Calculated properties

Li2TlPO4 in I-42m, No. 121 was studied in HISS+SOC, where its lowest optical phonon at the zone centre (negative if imaginary) equals 45.11 cm⁻¹. Within r2SCAN meta-GGA, gallium(III) phosphide (GaP) in I4mm, No. 107 is found to have a density of 4.652 g/cm³, a mean distance to the nearest neighbour of 2.376 Å, a lattice constant a of 3.432 Å, a lattice constant c of 6.105 Å and a mean distance from the Ga site to its 5 nearest neighbours of 2.490 Å. Experimentally, GaP (cubic -43m, F-43m) has a density of 4130 kg/m³. FrRb2I3 in P-3m1, No. 164 was studied in DD-RSH-CAM+SOC, where its theoretical band gap equals 6.02 eV. ZrTiGe2O8 in Immm was studied in MACE-MPA-0 (machine-learned potential), where its formation energy equals -2.51 eV per atom. Within DFT (PBEsol), NaLiCdO2 in P3m1, No. 156 ((11-20) in-plane biaxial strain of +1.5%) is found to have a theoretical smallest direct gap of 0.896 eV. Within PET-OMAD-S (machine-learned potential), tantalum digermanide (TaGe2) in P4/nmm, No. 129 is found to have an energy relative to the P6222 structure of 94.68 meV/atom. Within r2SCAN meta-GGA, LaZrBiO6 in P312 is found to have a volume of 15.2 Å³ per atom. Within r2SCAN meta-GGA, MnCr3Al2B4 in Cm is found to have a longitudinal speed of sound in a polycrystal of 9.623 km/s, a transverse speed of sound in a polycrystal of 6.003 km/s and an elastic Debye temperature of 940.5 K. Within HSE06 hybrid DFT, YTiB4 in Pmmm, No. 47 (superlattice, 1/1 stacking) is found to have a theoretical band gap of 0.00 eV. RuPdZn2 in Fm-3m, No. 225 was studied in PBEsol+SOC, where its volume equals 13.4 Å³ per atom. nickel disilicide (NiSi2) in P4/mmm, No. 123 was studied in WC, where its density of states within about 0.2 eV of the Fermi level equals 0.372 states/eV per atom and its mean Fermi velocity equals 6.429 10⁵ m/s. Sn2Si3C4Ge in I-4m2, No. 119 was studied in HSE06 hybrid DFT, where its density of states within about 0.2 eV of the Fermi level equals 0.076 states/eV per atom. BeO in P63/m (at 3 GPa) was studied in Tersoff (force field), where its volume equals 9.2 Å³ per atom. Measurements on BeO (P63mc) at ambient pressure find a volume of 6.90 Å³/atom (diffraction). CoSi in Pnma was studied in PBEsol+DMFT, where its largest lasting moment of a d shell in the paramagnet equals 0.182 μB, its largest instantaneous moment of a d shell equals 1.337 μB and its mass enhancement of the quasiparticles equals 1.428. Within rMS-RPBEl, Y2GeC in R-3m (on the lattice of Y2SnC) is found to have a density of states within about 0.2 eV of the Fermi level of 0.260 states/eV per atom and a mean Fermi velocity of 6.594 10⁵ m/s. BaSr in Pm-3m, No. 221 was studied in HISS, where its theoretical band gap equals 0.00 eV. Within MACE-MPA-0 (machine-learned potential), PtNiGe2Si2 in R-3m (-1.2% uniaxial strain along [0001]) is found to have a volume of 16.3 Å³ per atom. MoCo4 in I4/m was studied in r2SCAN meta-GGA, where its density equals 9.487 g/cm³, its mean distance to the nearest neighbour equals 2.481 Å, its lattice constant a equals 5.695 Å, its lattice constant c equals 3.581 Å and its mean distance from the Co site to its 14 nearest neighbours equals 2.687 Å. LaPdSn in P-62m, No. 189 ([11-20] axis strained by +4.5%, remaining dimensions unchanged) was studied in CHGNet 0.3.0 (machine-learned potential), where its energy relative to the unstrained cell equals 10.89 meV/atom and its uniaxial stress, positive in tension equals 3.026 GPa. CsRb3Sr2Ca2As4 in Fmm2 (at 1.5 GPa) was studied in r2SCAN meta-GGA, where its longest distance from Rb to its first shell of neighbours equals 3.410 Å and its change in volume equals -6.080 %. TiMo2Al9 in Fmmm, No. 69 was studied in HSE06 hybrid DFT, where its volume equals 15.0 Å³ per atom. Within DFT (PBEsol), Sr2Sc2O5 in C2/m, No. 12 is found to have a transverse speed of sound in a polycrystal of 3.173 km/s and an elastic Debye temperature of 431.9 K. Within r2SCAN meta-GGA, Mn4Ni4BiSb3 in P-43m is found to have a formation energy of -0.32 eV per atom. Within BEEF-vdW, W2CuAl in Pmmm, No. 47 is found to have a density of states within about 0.2 eV of the Fermi level of 0.484 states/eV per atom.